Calculated properties

compound; symmetry; method; formation energy [eV/atom]; lab value
triclinic CoC₂PO₄NH₆; P1̄; r²SCAN+rVV10; -0.95; -
Pd2SeI2; I41/amd; optB86b-vdW; -0.16; -
orthorhombic CdBi₂O₅; Pbca; r2SCAN; -1.14; -
matlockite-type GdOCl; -; r²SCAN+rVV10; -3.47; formation enthalpy -980.7 kJ/mol (powder, average of published experimental values)
monoclinic HoBr₃; C2/m; r²SCAN+rVV10; -2.13; HoBr3 (R-3): formation enthalpy -840.9 kJ/mol, or -2.179 eV/atom (298 K)
monoclinic ZnCrO₅P; C2/c; HSE06; -2.16; -
Ti8C5; R-3m; r2SCAN; -0.85; -
hexagonal LiSiB; P6₃mc; r2SCAN; -0.11; -